{"compound": "Ni3Pd3Sn2", "space_group": "Pmm2", "method": "SevenNet-l3i5 (machine-learned potential)", "bulk modulus K [GPa]": 155}
{"compound": "KFeTe2", "space_group": "C2/c", "method": "PBE", "remark": "doubtful: the gap is so narrow that the bands may be inverted", "electron band mass [m_e]": 1.72}
{"compound": "MgO5Sn2", "space_group": "Cmcm", "system": "ε_[010] = +2%, uniaxial", "method": "rigid-ion Morse (force field)", "energy relative to the unstrained structure [meV atom⁻¹]": 3.187, "uniaxial stress (tension positive) [GPa]": 3.934}
{"compound": "AlF3", "space_group": "Pm-3m", "method": "PBE0", "calculated lowest direct band-gap energy E_dir [eV]": 11.64, "experiment": "AlF3 (R-3c): band gap = 11.0 eV (approximate value)"}
{"compound": "Al4LaRh6Y", "space_group": "P6/mmm", "system": "in the unit cell of LaYRh6Sn4", "method": "rev-vdW-DF2", "remark": "doubtful", "DOS within ~0.4 eV of EF [states/eV per atom]": 0.718}
{"compound": "Ge2Si3", "space_group": "R3m", "method": "PET-OMat-S (machine-learned potential)", "E_form [eV per atom]": 0.02}
{"compound": "CoNi2O6Te", "space_group": "R3", "system": "under +1.5% shear between [11-20] and [0001]", "method": "PBE", "net magnetization [μ_B/atom]": 0.30}
{"compound": "Heusler Co2MnSi", "system": "in the unit cell of MnCo2Ge", "method": "PBE", "DOS within ~0.2 eV of EF [states/eV per atom]": 0.328, "Fermi-surface average of vF [10⁵ m/s]": 4.925, "spin polarisation of the electronic states near the Fermi level [%]": 99.08, "maximum local spin moment [μB]": 3.040, "experiment": "unstrained Co2MnSi (Heusler, Fm-3m): ordered moment = 3.57 μB (for Mn)"}
{"compound": "rock-salt AsLa", "system": "ε_[111] = +1%, uniaxial", "method": "PET-OMAD-S (machine-learned potential)", "remark": "without LO-TO splitting", "highest optical phonon frequency at Γ [1/cm]": 114}
{"compound": "Br5ClIn6", "space_group": "C2/m", "method": "SevenNet-l3i5 (machine-learned potential)", "E_form [eV per atom]": -0.71}
{"compound": "Al4P2AsSb", "space_group": "Pmm2", "method": "PBEsol", "average volume per atom [Å^3/atom]": 23.1}
{"compound": "AlCo2Fe", "space_group": "Cmmm", "method": "PBEsol", "lattice parameter along the a axis [angstrom]": 5.737, "length of lattice vector b [angstrom]": 11.15, "lattice parameter c [angstrom]": 2.785, "mass per unit volume [g/cm^3]": 7.483, "avg. NN distance rNN [angstrom]": 2.437}
{"compound": "NaCl-type SbY", "method": "PET-OMat-S (machine-learned potential)", "average volume per atom [Å^3/atom]": 29.9, "experiment": "volume = 29.28 Å³/atom (diffraction)"}
{"compound": "perovskite-type NbO3Rb", "space_group": "Amm2", "system": "ε_[001] = +2.4%, uniaxial", "method": "PET-OMat-S (machine-learned potential)", "energy relative to the unstrained structure [meV atom⁻¹]": 1.336, "uniaxial stress (tension positive) [GPa]": 1.083}
{"compound": "GeSc2Se2Te2", "space_group": "I-4m2", "system": "ε_biax = +1.6% in the (001) plane, all other strains zero", "method": "r2SCAN", "energy relative to the unstrained structure [meV atom⁻¹]": 6.052, "mean in-plane stress σ∥ (positive = tensile) [GPa]": 2.262}
{"compound": "CaV4Ag3O12", "space_group": "Im-3", "method": "r2SCAN", "maximum local spin moment [μB]": 0.610}
{"compound": "GeO2", "space_group": "C2/c", "method": "PBEsol+D3", "electron band mass [m_e]": 0.51}
{"compound": "trigonal Te", "space_group": "P3121", "system": "(0001) plane strained biaxially by +3%", "method": "PET-OMat-S+D3(BJ) (machine-learned potential)", "average volume per atom [Å^3/atom]": 33.3, "experiment": "unstrained Te (P3121): volume = 33.94 Å³/atom (diffraction)"}
{"compound": "Al2AsSb", "space_group": "R3m", "system": "+1% uniaxial strain along [11-20]", "method": "SevenNet-0 (machine-learned potential)", "energy relative to the unstrained structure [meV atom⁻¹]": 0.462, "uniaxial stress (tension positive) [GPa]": 0.560}
{"compound": "wurtzite CdO", "space_group": "P63mc", "method": "r2SCAN", "remark": "doubtful: the gap is so narrow that the bands may be crossed or inverted", "calculated band gap Eg [eV]": 0.13, "experiment": "CdO (Fm-3m): band gap = 0.84 eV (100 K, thermoreflectance)"}
{"compound": "HgY", "space_group": "R-3m", "method": "PBEsol", "isotropic aggregate VP [km/s]": 3.222, "speed of sound (shear waves, polycrystal) [km/s]": 1.622, "θD from the mean sound velocity [K]": 180.9}
{"compound": "rock-salt AgF", "space_group": "Fm-3m", "method": "PET-OMAD-S (machine-learned potential)", "average volume per atom [Å^3/atom]": 14.5, "experiment": "volume = 14.89 Å³/atom (diffraction)"}
{"compound": "NbO4Y", "space_group": "P-4m2", "method": "SevenNet-l3i5 (machine-learned potential)", "average volume per atom [Å^3/atom]": 11.8, "experiment": "NbO4Y (C2/c): volume = 12.36 Å³/atom (diffraction)"}
{"compound": "AgLi3Nd2", "space_group": "R-3m", "method": "MACE-MPA-0 (machine-learned potential)", "lowest Γ-point phonon frequency excluding acoustic modes (imaginary reported as negative) [1/cm]": 48.03}
{"compound": "Mo2Se8TaW", "space_group": "Cm", "system": "uniaxial strain ∥ [001]: +2.25%, transverse dimensions constant", "method": "PBE+D3(BJ)", "avg. NN distance rNN [angstrom]": 2.547, "shortest Mo–X distance (X in the first shell) [angstrom]": 2.540, "longest Mo bond length in the first coordination shell [angstrom]": 2.562}
{"compound": "cubic CsF3Pb", "method": "vdW-DF-cx", "electron band mass [m_e]": 0.43}
{"compound": "AlN", "system": "sheet", "method": "HSE06", "electron affinity (EA) [eV]": 2.12}
{"compound": "ordered SnZr0.5Ti0.5O3", "space_group": "Pmm2", "system": "in the unit cell of Pb2ZrTiO6", "method": "r2SCAN", "remark": "doubtful", "directionally averaged hole effective mass (harmonic mean) [m_e]": 0.534}
{"compound": "Mg2O6SiTi", "space_group": "R3", "method": "rigid-ion Morse (force field)", "bulk modulus K [GPa]": 177}
{"compound": "ilmenite-type MnGeO3", "space_group": "R-3", "method": "SevenNet-0 (machine-learned potential)", "average volume per atom [Å^3/atom]": 10.9, "experiment": "MnGeO3 (Pbca): volume = 12.07 Å³/atom (diffraction)"}
{"compound": "ordered Sn0.5Si2.5Ge2C", "space_group": "Cm", "system": "ε_[100] = +2.4%, uniaxial", "method": "LDA", "average volume per atom [Å^3/atom]": 17.7}
{"compound": "ordered In0.5Ga0.5Se0.5Te0.5", "space_group": "R3m", "method": "r²SCAN+D3(BJ)", "remark": "doubtful: it includes the strain energy of another functional's geometry", "E_form [eV per atom]": -0.48}